Calculated properties

CsCl-type MgPd in Pm-3m, #221, under biaxial strain of -1% in the (001) plane by EAM (force field) => V/N 18.0 Å³ per atom [experimental value: unstrained MgPd (Pm-3m): volume = 15.78 Å³/atom (diffraction)]
AgNiSn2 in P-3m1, #164 by r2SCAN => V/N 19.8 Å³ per atom
rock-salt YS in Fm-3m, #225, at 1.5 GPa by PBE => V/N 20.8 Å³ per atom [experimental value: YS (Fm-3m) at ambient pressure: volume = 20.65 Å³/atom (diffraction)]
layered LiCoO2 by PBE+U => V/N 8.3 Å³ per atom [experimental value: volume = 8.06 Å³/atom (diffraction)]
2H-SnS2 in P-3m1, #164, under biaxial strain of +1% in the (0001) plane by r2SCAN+D3(BJ) => V/N 23.2 Å³ per atom
ScAlN2 in R-3m, -1.6% biaxial strain in the (0001) plane by SevenNet-l3i5 (machine-learned potential) => V/N 9.7 Å³ per atom
CaZn2Sb2 in P-3m1, -0.5% biaxial strain in the (0001) plane by SevenNet-l3i5 (machine-learned potential) => V/N 26.1 Å³ per atom [experimental value: unstrained CaZn2Sb2 (P-3m1): volume = 25.50 Å³/atom (diffraction)]
rock-salt MgSe in Fm-3m, #225, at 1.5 GPa by PBEsol => V/N 19.8 Å³ per atom
anatase TiO2, under biaxial strain of +1% in the (001) plane by PBEsol => V/N 11.4 Å³ per atom [experimental value: unstrained TiO2 (I41/amd): volume = 11.37 Å³/atom (298 K, diffraction)]
NaCl-type CaTe by TPSS => V/N 32.6 Å³ per atom [experimental value: volume = 31.93 Å³/atom (diffraction)]
rhombohedral GaF3 by revTPSS => V/N 11.7 Å³ per atom [experimental value: volume = 11.77 Å³/atom (293 K, diffraction)]
yellow TlI by PBEsol => V/N 36.9 Å³ per atom [experimental value: volume = 38.86 Å³/atom (diffraction)]